Within DFT-PBEsol, SnSiO4 [#141] is found to have a highest Gamma-point phonon wavenumber of the calculated cell of 983.2 cm^-1.
Within PBE+D3(BJ), an ultrathin sheet of Hf3ZrSSe7 [#8] (2 layers) is found to have an E_vac − E_CBM of 5.1 eV.
Within DFT-PBE, Pb2ZrTiO6 [#107] (remark: doubtful) is found to have an average high-frequency dielectric constant of 6.412, a long-wavelength index of refraction (isotropic average) of 2.532 and a linear birefringence (e-ray index minus o-ray index) of -0.073. When PbZr0.5Ti0.5O3 (alloy, P4mm) is measured, the refractive index is 2.54 (film, ellipsometry at 633 nm). When PbZr0.5Ti0.5O3 (perovskite, P4mm) is measured, the electronic permittivity is 5.64 (film, spectroscopic ellipsometry).
Within DFT-PBEsol, a neutral vacant S site in beta-Zr2N2S (30-atom cell) is found to have a mean outward displacement of first-shell atoms from the defect site of -0.010 Å and a largest atomic shift in the host crystal of 0.058 Å.
Within DFT (r2SCAN), the (11-20) hexagonal MoP surface (6.4 Å film) is found to have an E_surf of 2.5 J m-2.
the (010) IrNiGeSi surface [#26] (5.9 Å film) was studied in rev-vdW-DF2, where its workfunction equals 5.1 eV.
A Pb-on-In substitution in pyrochlore In2Ge2O7 (1 in 8) was studied in DFT-PBEsol (remark: doubtful: it includes the strain energy of another functional's geometry), where its ΔE_sub equals 2.1 eV.
An ultrathin sheet of SbAsP2 [#1] (2 layers) was studied in PBE+D3(BJ) (remark: doubtful: the gap is so narrow that the bands may be crossed or inverted), where its computed E_g^dir equals 0.250 eV.